scandium monotelluride in P6̄m2 was studied in r2SCAN, where its phonon-limited basal-plane resistivity at 300 K equals 57.54 μΩ-cm, its c-axis electron-phonon resistivity at 300 K equals 70.83 μΩ-cm, its EPC constant λ equals 0.617 and its conduction-electron mean free path at 300 K equals 2.310 nm.
Within PBEsol, Si₂CGe in P3m1 (under biaxial strain of +1.6% in the (0001) plane) is found to have a phonon-limited basal-plane resistivity at 300 K of 58.87 μΩ-cm, a c-axis electron-phonon resistivity at 300 K of 159.9 μΩ-cm, an EPC constant λ of 0.743 and a conduction-electron mean free path at 300 K of 3.826 nm.
Zn₃Rh₂Y in P6/mmm was studied in r2SCAN, where its phonon-limited basal-plane resistivity at 300 K equals 22.10 μΩ-cm, its c-axis electron-phonon resistivity at 300 K equals 10.48 μΩ-cm, its EPC constant λ equals 0.329 and its conduction-electron mean free path at 300 K equals 8.533 nm.
Within PBEsol, SnNiZr₄ in I422 (in the Zr₄NiGe lattice) is found to have a phonon-limited basal-plane resistivity at 300 K of 120.4 μΩ-cm, a c-axis electron-phonon resistivity at 300 K of 70.90 μΩ-cm, an EPC constant λ of 0.577 and a conduction-electron mean free path at 300 K of 2.044 nm.
PtCaAs in P6̄m2 was studied in PBEsol, where its phonon-limited basal-plane resistivity at 300 K equals 19.47 μΩ-cm, its c-axis electron-phonon resistivity at 300 K equals 84.71 μΩ-cm, its EPC constant λ equals 0.626 and its conduction-electron mean free path at 300 K equals 5.343 nm. Measurements on PtCaAs (tetragonal noncentrosymmetric PtCaAs type, I41md) find an electron–phonon coupling constant of 0.5 (ceramic, by McMillan's formula, specific heat and Tc).
Within r2SCAN, WZrTa₂C₂ in P3m1 (in the Ta₂NbWC₂ lattice) (remark: doubtful) is found to have a phonon-limited basal-plane resistivity at 300 K of 30.22 μΩ-cm, a c-axis electron-phonon resistivity at 300 K of 57.97 μΩ-cm, an EPC constant λ of 0.124 and a conduction-electron mean free path at 300 K of 16.73 nm.
Within r2SCAN, SrCuIn2Ge in I4mm is found to have a phonon-limited basal-plane resistivity at 300 K of 10.34 μΩ-cm, a c-axis electron-phonon resistivity at 300 K of 37.60 μΩ-cm, an EPC constant λ of 0.274 and a conduction-electron mean free path at 300 K of 16.85 nm.
AgBaSiGe₂ in I4mm was studied in PBEsol, where its phonon-limited basal-plane resistivity at 300 K equals 11.83 μΩ-cm, its c-axis electron-phonon resistivity at 300 K equals 72.53 μΩ-cm, its EPC constant λ equals 0.337 and its conduction-electron mean free path at 300 K equals 12.03 nm.
Within PBEsol, PtMg₂ in I4/mcm is found to have a phonon-limited basal-plane resistivity at 300 K of 7.138 μΩ-cm, a c-axis electron-phonon resistivity at 300 K of 12.08 μΩ-cm, an EPC constant λ of 0.194 and a conduction-electron mean free path at 300 K of 19.68 nm.
CuBa₂Si in R3m was studied in r2SCAN, where its phonon-limited basal-plane resistivity at 300 K equals 44.91 μΩ-cm, its c-axis electron-phonon resistivity at 300 K equals 107.7 μΩ-cm, its EPC constant λ equals 0.391 and its conduction-electron mean free path at 300 K equals 7.491 nm.
Within r2SCAN, MgMoPt6 in P4/mmm is found to have a phonon-limited basal-plane resistivity at 300 K of 24.41 μΩ-cm, a c-axis electron-phonon resistivity at 300 K of 59.93 μΩ-cm, an EPC constant λ of 0.294 and a conduction-electron mean free path at 300 K of 5.875 nm.
Within r2SCAN, trigonal barium silicide (6 GPa) is found to have a phonon-limited basal-plane resistivity at 300 K of 20.57 μΩ-cm, a c-axis electron-phonon resistivity at 300 K of 43.31 μΩ-cm, an EPC constant λ of 0.421 and a conduction-electron mean free path at 300 K of 8.482 nm.
Within PBEsol, V₄Ta₂C₃ in P3m1 (remark: doubtful) is found to have a phonon-limited basal-plane resistivity at 300 K of 33.30 μΩ-cm, a c-axis electron-phonon resistivity at 300 K of 40.69 μΩ-cm, an EPC constant λ of 0.164 and a conduction-electron mean free path at 300 K of 10.94 nm.
Within r2SCAN, PdCu5 in P-62m is found to have a phonon-limited basal-plane resistivity at 300 K of 2.635 μΩ-cm, a c-axis electron-phonon resistivity at 300 K of 3.352 μΩ-cm, an EPC constant λ of 0.147 and a conduction-electron mean free path at 300 K of 29.81 nm.
WZrSi in P6̄2m was studied in PBEsol (remark: doubtful), where its phonon-limited basal-plane resistivity at 300 K equals 222.5 μΩ-cm, its c-axis electron-phonon resistivity at 300 K equals 67.48 μΩ-cm, its EPC constant λ equals 1.157 and its conduction-electron mean free path at 300 K equals 1.435 nm.
Within PBEsol, ReTi₂ in P3̄m1 is found to have a phonon-limited basal-plane resistivity at 300 K of 29.99 μΩ-cm, a c-axis electron-phonon resistivity at 300 K of 14.59 μΩ-cm, an EPC constant λ of 0.411 and a conduction-electron mean free path at 300 K of 5.390 nm.